First-principles data

r2SCAN gives CaMgAgY in F-43m (+2.4% uniaxial strain along [110]) (remark: without LO-TO splitting) a highest zone-center phonon frequency of 231 cm-1.
PBEsol gives HfFe4Au in F-43m a bulk modulus of 192 GPa.
r2SCAN predicts that Ni2RhAl in P4/mmm has a volume of 12 Å³/atom.
PET-OMat-S (machine-learned potential) gives GaInNAs in Pmn2_1 a lowest optical phonon at the zone centre (negative if imaginary) of 71.30 cm⁻¹.
r2SCAN predicts that Ge2Si in I4_1/amd (+1% equibiaxial strain in (110)) has a volume of 22 Å³/atom.
HSE06 gives Hf2TiTe6 in R-3 a calculated band gap of 0.0 eV.
LDA gives Al2Rh in Pmmm (using the Al2Cu cell parameters) a calculated band gap of 0.0 eV.
r2SCAN predicts that HfTiNbN3 in I4mm (at p = 4.5 GPa) has a density of states within about 0.2 eV of the Fermi level of 0.314 states/eV per atom.
PBEsol predicts that ordered Sr0.75Ca0.25F2 in I4/mmm has a volume of 15 Å³/atom.
PBEsol gives Ta2W2MoN5 in P3m1 (uniaxial [0001] strain of +2.4%, laterally clamped) a density of states within about 0.2 eV of the Fermi level of 0.423 states/eV per atom, an energy relative to the unstrained cell of 12.88 meV/atom and a uniaxial stress, positive in tension of 16.68 GPa.
r2SCAN gives zinc telluride (ZnTe) in P6_3mc a density of 5.607 g/cm³, a mean distance to the nearest neighbour of 2.646 Å, a lattice constant a of 4.322 Å, a lattice constant c of 35.33 Å and a mean distance from the Te site to its 4 nearest neighbours of 2.648 Å. Measurements on ZnTe (zincblende, F-43m) find a density of 5.72 g/cm³ (300 K).
PET-OMat-S (machine-learned potential) gives NbVPd8 in Cmmm a lowest optical phonon at the zone centre (negative if imaginary) of 82.88 cm⁻¹.
PBEsol on HSE06 bands with spin–orbit coupling predicts that ordered Mg0.5Zn0.5O in C2/m (uniaxial strain ε = -2% along [010]) has an electron mobility at 300 K (mean over directions) of 260.5 cm²/(V s), an electron mobility at 300 K (along the stress) of 256.6 cm²/(V s) and an electron mobility at 300 K (across the stress, on average) of 262.5 cm²/(V s).
r2SCAN gives In4As2NP in Cm a volume of 24 Å³/atom.
CHGNet 0.3.0 (machine-learned potential) predicts that Cs2MoOF5 in I4mm (remark: without LO-TO splitting) has a highest zone-center phonon frequency of 918 cm-1.
PBEsol predicts that B2Al5As4Sb3 in R3m has a formation energy of 0.0 eV/atom.
PBEsol gives ZrTa2NbSi2 in Cm a formation energy of -0.7 eV/atom.
PET-OMat-S (machine-learned potential) predicts that 1T-palladium diselenide has a volume of 21 Å³/atom. As measured, PdSe2 (Pbca) has a volume of 21.20 Å³/atom (diffraction).
GW (G0W0 from HSE06) gives wurtzite gallium(III) phosphide (-0.75% equibiaxial strain in (11-20)) a calculated band gap of 2.3 eV. Experimentally, GaP (wurtzite, P63mc) has a band gap of 2.13 eV (nanostructure, 4 K).
PBEsol predicts that ordered Ba0.5Sr0.5CaOTe in P3m1 (+2.4% equibiaxial strain in (0001)) has a lowest optical phonon at the zone centre (negative if imaginary) of 47.82 cm⁻¹, a mean electronic relative permittivity of 4.728, a long-wavelength refractive index (mean over directions) of 2.174 and a birefringence (extraordinary less ordinary index) of -0.032.
r2SCAN+SOC gives BAl2PAs2 in Immm a density of states within about 0.2 eV of the Fermi level of 0.356 states/eV per atom.
BEEF-vdW gives gamma-CuTi-type TiAg (uniaxial strain ε = +2.4% along [110]) a density of states within about 0.2 eV of the Fermi level of 0.527 states/eV per atom, a mean Fermi velocity of 3.475 10⁵ m/s, an energy relative to the unstrained cell of 1.420 meV/atom and a uniaxial stress, positive in tension of 1.392 GPa.
r2SCAN+D3(BJ) predicts that ordered CsNa0.5Li0.5Te0.75Se0.25 in Fmm2 (remark: doubtful: it includes the strain energy of another functional's geometry) has an energy of mixing from Cs2NaLiTe2 and Cs2NaLiSe2 in the P-4m2 structure of 8.328 meV/atom.
optB88-vdW gives SrPt3P in I4mm (on the lattice of CaPt3P) a density of states within about 0.2 eV of the Fermi level of 0.618 states/eV per atom.